First-principles data

[HSE] rhombohedral Cd2Hg5Te7 in No. 160: calculated minimum vertical band gap = 0.195 eV
[HSE] monoclinic LiC2O2 in No. 12, +2% equibiaxial strain in (010), other strain components zero: calculated minimum vertical band gap = 4.132 eV, E(ε) − E(0) = 3.099 meV atom⁻¹, average in-plane stress (σ_xx + σ_yy)/2 (tensile > 0) = 2.106 GPa
[DD-RSH-CAM] tetragonal Ga5PAs4 in No. 119, (001) in-plane biaxial strain of +1.6%: calculated minimum vertical band gap = 1.299 eV [expt.: unstrained Ga5PAs4 (alloy, F-43m): band gap 1.62 eV (300 K)]
[revM11] α-BeO, +3.6% uniaxial strain parallel to [1-100]: calculated minimum vertical band gap = 15.37 eV [expt.: unstrained BeO (P63mc): band gap 10.6 eV]